First-principles data

We ran PBEsol on 3C-SiC [No. 216] ([001] axis strained uniaxially by +1%) and found that its bulk modulus is 218 GPa. Experimentally, unstrained SiC (β, F-43m) has a bulk modulus of 220 GPa.
We ran PBEsol on cubic Na<sub>3</sub>OI [No. 221] and found that its Poisson's ratio (Hill average) is 0.219, its longitudinal speed of sound in a polycrystal is 4.226 km/s, its transverse speed of sound in a polycrystal is 2.536 km/s and its elastic Debye temperature is 305.7 K.
We ran PET-OMat-S+D3(BJ) (machine-learned potential) on rock-salt BaS [No. 225] (biaxial ε<sub>∥</sub> = +1.6%, (001) plane) (remark: without LO-TO splitting) and found that its top optical phonon is 157 cm-1. As measured, unstrained BaS (Fm-3m) has a highest zone-centre phonon of 150 cm⁻¹ (infrared reflection TO mode).
We ran PET-MAD-S 1.6 (machine-learned potential) on tetragonal LuScInN<sub>3</sub> [No. 107] and found that its elastic constant C44 is 137.2 GPa, its Poisson's ratio (Hill average) is 0.207, its longitudinal speed of sound in a polycrystal is 6.477 km/s, its transverse speed of sound in a polycrystal is 3.938 km/s and its elastic Debye temperature is 559.9 K.
When alpha-Zr [P63/mmc] (at 4 GPa) is calculated with r2SCAN, the lowest optical phonon at the zone centre (negative if imaginary) is 84.80 cm⁻¹, the resistivity from phonons at 300 K (in the basal plane) is 44.15 μΩ cm, the resistivity from phonons at 300 K (along c) is 36.26 μΩ cm, the electron-phonon coupling constant λ is 0.574 and the electrons' mean free path at 300 K is 3.893 nm. When Zr (P63/mmc) at ambient pressure is measured, the electron–phonon coupling constant is 0.41 (empirical value). When Zr (hexagonal, P63/mmc) at ambient pressure is measured, the resistivity is 40 μΩ cm (273 K). When Zr (α, P63/mmc) at ambient pressure is measured, the resistivity is 41 μΩ cm (293 K).
When wurtzite ZnO (biaxial ε<sub>∥</sub> = -0.8%, (0001) plane) is calculated with WC, the mean electron mass is 0.15 m_e. As measured, unstrained ZnO (P63mc) has an electron mass of 0.23 m_e (single crystal, bare mass, nearly isotropic, cyclotron resonance).
When hexagonal VB<sub>2</sub> [No. 191] (using the TaB<sub>2</sub> cell parameters) is calculated with PBE, the resistivity times mean free path, ρλ (in the basal plane) is 8.338 10⁻¹⁶ Ω m² and the resistivity times mean free path, ρλ (along c) is 6.399 10⁻¹⁶ Ω m².
We ran PBEsol on HSE06 bands+SOC on tetragonal ordered In<sub>0.5</sub>Ga<sub>0.5</sub>N [No. 115] and found that its hole mobility at 300 K (in the basal plane) is 127.0 cm²/(V s), its hole mobility at 300 K (along c) is 105.4 cm²/(V s), its hole mobility at 300 K (in the strained plane, on average) is 116.2 cm²/(V s) and its hole mobility at 300 K (normal to the strained plane) is 127.0 cm²/(V s).